## HIV [P6_3/mmc], at 8 GPa
r2SCAN results
magnetic moment: 1.00 μB per atom

## cubic lead fluoride
r2SCAN results
Poisson's ratio (Hill average): 0.356
longitudinal speed of sound in a polycrystal: 3.744 km/s
transverse speed of sound in a polycrystal: 1.770 km/s
elastic Debye temperature: 229.3 K
measured: Poisson's ratio 0.334 (fluorite, 298 K, Hill average of single-crystal elastic constants, resonance), longitudinal speed of sound 3.407 km/s (fluorite, single crystal, 298 K, Hill average of single-crystal constants, resonance), transverse speed of sound 1.717 km/s (fluorite, 300 K, Hill average of single-crystal elastic constants, ultrasonic pulse), Debye temperature 218.8 K (fluorite, 298 K, from elastic constants, from room-temperature elastic constants, Hill average, resonance)

## AlB5N6 [P-62m]
HSE06 results
theoretical smallest direct gap: 4.774 eV

## Pb2SnTiO6 [Fm-3m]
PBE results
hole mass (harmonic mean over directions): 0.538 m_e

## AlGaIn2S6 [P-6m2]
MACE-MPA-0+D3(BJ) (machine-learned potential) results
formation energy: -0.76 eV per atom

## Al3Pt2 [P-3m1]
PBE results
lowest optical phonon at the zone centre (negative if imaginary): 105.2 cm⁻¹

## ordered Sn0.5Ge2.5V2 [Imm2]
PET-OMat-S (machine-learned potential) results
formation energy: 0.13 eV per atom

## HfSi4TiZr2 [Pm], -3% biaxial strain in the (001) plane
r2SCAN results
lattice constant a: 6.655 Å
lattice constant b: 3.634 Å
lattice constant c: 10.61 Å
density: 6.744 g/cm³
mean distance to the nearest neighbour: 2.510 Å
shortest distance from Zr to its first shell of neighbours: 2.627 Å

## Au2In3Ag [R3m]
PET-OMAD-S (machine-learned potential) results
shear modulus (Hill average): 8.13 GPa
Young's modulus (Hill average): 23.53 GPa
elastic constant C11: 89.32 GPa
elastic constant C12: 68.02 GPa
elastic constant C13: 64.38 GPa
elastic constant C33: 89.54 GPa

## rock-salt ZnS [Fm-3m]
PBEsol results
volume: 15.8 Å³ per atom
measured: ZnS (8-layer polytype, P63mc): volume 19.71 Å³/atom (diffraction)

## AuIn3PAs3 [Amm2]
PBE results
formation energy: -0.09 eV per atom

## O8SnTi3 [Immm]
HSE06 results
theoretical smallest direct gap: 3.309 eV

## PbTe [Pm-3m]
HSEsol results
theoretical band gap: 0.00 eV
measured: PbTe (Fm-3m): band gap 0.3 eV (298 K)

## Pb4C3Ge [P-4m2], at 4 GPa
PBEsol results
remark: doubtful
density of states within about 0.2 eV of the Fermi level: 0.152 states/eV per atom

## B2CdO6Zr [R-3]
PBEsol results
formation energy: -2.67 eV per atom

## AsBGaSb [R3m]
PBE results
density: 5.462 g/cm³
mean distance to the nearest neighbour: 2.245 Å
lattice constant a: 3.888 Å
lattice constant c: 19.31 Å
mean distance from the B site to its 4 nearest neighbours: 2.297 Å

## Cd3SeTe2 [Imm2], on the lattice of Hg3SeTe2
PBE results
elastic Debye temperature: 165.1 K

## Al3AsP2 [P3m1], +1.12% shear strain between [11-20] and [1-100]
HSE06@PBE results
theoretical band gap: 1.96 eV

## molybdenum disulfide, nanosheet
PBE results
electron affinity: 4.08 eV

## HfNbO4 [P21/c]
SevenNet-0 (machine-learned potential) results
bulk modulus: 204 GPa

## O2SbTl [P4mm]
MACE-MPA-0+D3(BJ) (machine-learned potential) results
lowest optical phonon at the zone centre (negative if imaginary): 76.79 cm⁻¹

## ordered AlP0.5As0.5 [Pmn2_1]
PBEsol+D3(BJ) results
remark: doubtful
electron effective mass: 0.31 electron masses

## Co3Cu4Ni [C2], -0.5% biaxial strain in the (100) plane
EAM (force field) results
energy relative to the unstrained cell: 0.571 meV/atom
mean in-plane stress, positive in tension: -1.631 GPa

## Ga4Al2N5Sb [P3m1]
SevenNet-0 (machine-learned potential) results
formation energy: -0.63 eV per atom